Calculated properties

Q: What does PBEsol give for GaY3Se2 [Immm] (at 6 GPa)?
A: The volume per atom is 22.0 Å3/atom.

Task: estimate the r2SCAN result for zinc pyroarsenate [P-1].
Answer: volume per atom 12.0 Å3/atom
As measured, Zn2As2O7 (C2/c) has a volume of 12.13 Å³/atom (240 K, diffraction).

Q: What does MACE-MPA-0 (machine-learned potential) give for InCu6Pt [P-6m2] (at 2.5 GPa)?
A: The volume per atom is 13.4 Å3/atom.

Q: What does PET-MAD-S 1.6 (machine-learned potential) give for CuSrSF [P4/nmm] (-2.4% uniaxial strain along [001])?
A: The volume per atom is 16.6 Å3/atom.
When unstrained CuSrSF (P4/nmm) is measured, the volume is 16.94 Å³/atom (diffraction).

Task: estimate the r2SCAN+rVV10 result for CdK2SiTe4 [Fmm2] (+2.25% biaxial strain in the (010) plane).
Answer: volume per atom 33.3 Å3/atom

Q: What does MS2 give for YAu4Ag2 [I4/mmm]?
A: The volume per atom is 18.8 Å3/atom.

Task: estimate the r2SCAN-L result for LaLuO3 [Imma].
Answer: volume per atom 14.8 Å3/atom

Task: estimate the r2SCAN result for Ga4Zr3 [Immm] (+0.5% biaxial strain in the (001) plane).
Answer: volume per atom 18.8 Å3/atom

Q: What does r2SCAN give for Al2Ga4N5P [Cm] (at 2 GPa)?
A: The volume per atom is 12.3 Å3/atom.

Task: estimate the LDA result for C18H10F6 [P-1] (at 4 GPa).
Answer: volume per atom 8.0 Å3/atom
In the lab, C18H10F6 (P-1) at ambient pressure shows a volume of 10.45 Å³/atom (183 K, diffraction).

Task: estimate the MACE-MPA-0 (machine-learned potential) result for AlHf4CN4 [I4mm].
Answer: volume per atom 11.4 Å3/atom

Task: estimate the r2SCAN result for NiPd3Fe3Mn [Pmm2].
Answer: volume per atom 13.4 Å3/atom

Task: estimate the PBEsol result for Pt2Ta3ZrGe4 [Cm] (-0.5% uniaxial strain along [001]).
Answer: volume per atom 16.6 Å3/atom

Task: estimate the r2SCAN+D3(BJ) result for C7H6N2O8 [C2].
Answer: volume per atom 9.6 Å3/atom
As measured, it has a volume of 10.34 Å³/atom (293 K, diffraction).

Task: estimate the PBEsol result for Ni2CuMg5O8 [P4/mmm] (remark: doubtful).
Answer: volume per atom 9.2 Å3/atom

Task: estimate the PBEsol result for MnNi3Y2Ge4 [P-4m2].
Answer: volume per atom 15.7 Å3/atom

Task: estimate the HSE06 result for In2Te [Cmcm] (at 2 GPa).
Answer: volume per atom 29.1 Å3/atom

Q: What does HSE06 give for CdS [R3m] (at 1.5 GPa)?
A: The volume per atom is 24.9 Å3/atom.
In the lab, CdS (F-43m) at ambient pressure shows a volume of 24.81 Å³/atom (diffraction).

Q: What does r2SCAN give for NiNa2O2 [Immm]?
A: The volume per atom is 12.1 Å3/atom.
Experiment gives NiNa2O2 (Cmc21) a volume of 11.84 Å³/atom (diffraction).

Q: What does HSE06 give for Pb4STe3 [P4/mmm] (+1% uniaxial strain along [001])?
A: The volume per atom is 33.0 Å3/atom.

Q: What does r2SCAN give for CuLa3 [Cmcm]?
A: The volume per atom is 30.6 Å3/atom.

Q: What does r2SCAN give for Al2SiO5 [Pnnm] (at 8 GPa)?
A: The volume per atom is 10.2 Å3/atom.
Experimentally, Al2SiO5 (Pnnm) at ambient pressure has a volume of 10.69 Å³/atom (diffraction).

Q: What does PBEsol give for KIn2TiCl6 [R3] (-1% uniaxial strain along [1-100])?
A: The volume per atom is 28.8 Å3/atom.

Q: What does PET-OMat-S (machine-learned potential) give for AgUP2 [I4/mmm]?
A: The volume per atom is 18.1 Å3/atom.

Q: What does MACE-MPA-0 (machine-learned potential) give for SnGaBO4 [Pnma]?
A: The volume per atom is 12.7 Å3/atom.

Task: estimate the HSE06+D3 result for Sn3ZrSe8 [P-3m1].
Answer: volume per atom 26.5 Å3/atom

Q: What does r2SCAN give for Au2C3S3 [P-1]?
A: The volume per atom is 17.8 Å3/atom.

Q: What does PBEsol give for Sr4Te3S [Pm-3m]?
A: The volume per atom is 34.0 Å3/atom.

Task: estimate the HSE06 result for NiOsSc2 [P4/mmm].
Answer: volume per atom 16.1 Å3/atom

Task: estimate the PBEsol result for AuRhFe [P4/nmm].
Answer: volume per atom 14.1 Å3/atom

Task: estimate the PET-OMat-S (machine-learned potential) result for V2Ag2MgBaO8 [P-3] (-0.8% uniaxial strain along [0001]).
Answer: volume per atom 14.2 Å3/atom

Q: What does r2SCAN+D3(BJ) give for Sc3TeS2 [P-3m1] (at 2 GPa)?
A: The volume per atom is 21.6 Å3/atom.